First-principles data

Mn3FeSb4 in P63/mmc was studied in r2SCAN, where its largest atomic moment equals 3.80 μB, its magnetisation equals 0.96 T and its size of the spin polarisation at Fermi level equals 33 %.
BiCuS₂ in P3m1 was studied in HSE06, where its calculated band gap equals 1.1 eV. In experiments on BiCuS2 (Pnma), the band gap is 1.65 eV.
Within r2SCAN, KCaO6(O2) in Iba2 is found to have a volume of 17 Å³ per atom.
GaPN₂ in I4̄2d was studied in r2SCAN, where its density equals 4.44 g/cm³, its energy above competing phases equals 468 meV/atom and its cohesive energy equals 4.00 eV/atom.
Within r2SCAN, Cs₅AuSn₄ in P1̄ is found to have a volume of 50 Å³ per atom.
Within r2SCAN+rVV10, Rb₂PdCl₄ in I4/mmm is found to have a largest atomic moment of 0.12 μB, a magnetisation of 0.01 T and a size of the spin polarisation at Fermi level of 11 %.
RbBaBiSnTe₄Se in Cmc2₁ was studied in r2SCAN+rVV10, where its net magnetic moment equals 0.0 μB per atom.
Mg₂SiSe₄ in I4̄ was studied in HSEsol, where its calculated least direct gap equals 3.32 eV, its density equals 3.74 g/cm³ and its energy above competing phases equals 76 meV/atom.
CoInO3 in Pnma was studied in PBE, where its density equals 7.26 g/cm³, its energy above competing phases equals 115 meV/atom and its cohesive energy equals 4.53 eV/atom.
MgTiO₂(OH)₂ in P2₁/c was studied in r2SCAN+D3, where its net magnetic moment equals 0.0 μB per atom.
KLiPt in P63/mmc was studied in r2SCAN, where its shear modulus equals 14 GPa and its Young's modulus equals 36 GPa.
Within r2SCAN, CeMnNi4 in F-43m is found to have a largest atomic moment of 4.12 μB, a magnetisation of 0.71 T, a size of the spin polarisation at Fermi level of 49 % and a lead of parallel spins over the best other order of 100 meV per magnetic atom. Experiment gives CeMnNi4 (F-43m) a saturation moment per atom of 0.8233 μB (cubic MgCu4Sn-type, 2 K, magnetization).
MgThF₆ in Fm3̄m was studied in the learned potential PET-MAD, at its own relaxed structure and not DFT's, where its volume, as a learned potential alone relaxes it equals 18.79 Å³ per atom, its formation energy, as a learned potential alone relaxes it equals -4.168 eV per atom and its energy above rivals, as a learned potential alone relaxes it equals 75 meV per atom.
Cs₃NiO₆ in Imma was studied in a learned potential, which relaxed it where DFT didn't, where its volume, as a learned potential alone relaxes it equals 22.69 Å³ per atom, its formation energy, as a learned potential alone relaxes it equals -1.011 eV per atom and its energy above rivals, as a learned potential alone relaxes it equals 107 meV per atom.
Within HSE06, CsRbF₂ in P4/mmm is found to have a calculated least direct gap of 8.32 eV.
ZrAl₄C₄ in R3m was studied in r2SCAN, where its net magnetic moment equals 0.0 μB per atom.
Within HSE06, LiBiO₂ in Fdd2 is found to have a calculated least direct gap of 2.23 eV.
Within r2SCAN, Tl₂TcBr₆ in Fm3̄m is found to have a formation energy of -0.8 eV per atom.
LaIr₂B₂ in Fddd was studied in r2SCAN, where its volume equals 15 Å³ per atom.
rutile PtO2 in P42/mnm was studied in r2SCAN+rVV10, where its net magnetic moment equals 0.0 μB per atom.
Within r2SCAN+U, TlCr₂F₇ in Imma is found to have a net magnetic moment of 0.0 μB per atom.
CaNpF₆ in P6̄m2 was studied in r2SCAN+rVV10, where its volume equals 12 Å³ per atom.
NaBeSb in P-6m2 was studied in HSEsol, where its calculated band gap equals 0.4 eV.
NpRh2Si2 in Fmmm was studied in PBE, where its density equals 9.53 g/cm³, its energy above competing phases equals 171 meV/atom, its cohesive energy equals 5.77 eV/atom and its states at Fermi level equals 0.57 per eV per atom.
Within G0W0 from r2SCAN, before the exciton, CaAgBr₃ in P3̄m1 is found to have a calculated band gap by G0W0, before the exciton of 3.72 eV.
Within r2SCAN+U, Ni₂F₅ in C2/c is found to have a largest atomic moment of 2.21 μB and a magnetisation of 0.73 T.
LiFe(AsO₄)Cl in P2₁/m was studied in r2SCAN+U, where its density equals 3.65 g/cm³ and its energy above competing phases equals 15 meV/atom.
Within r2SCAN+U, Na₂Fe₂O₅ in Pbam is found to have a volume of 11 Å³ per atom.
Within r2SCAN, Na₂ZrF₆ in Fddd is found to have a formation energy of -3.6 eV per atom.
Pb₂Lu₂O₅ in P2₁/m was studied in HSE06, where its calculated least direct gap equals 2.59 eV and its density equals 9.81 g/cm³.
BiPtTeCl in Pca2₁ was studied in r2SCAN+rVV10, where its formation energy equals -0.5 eV per atom.
Within r2SCAN, LiFeGe in Pmmn is found to have a volume of 14 Å³ per atom.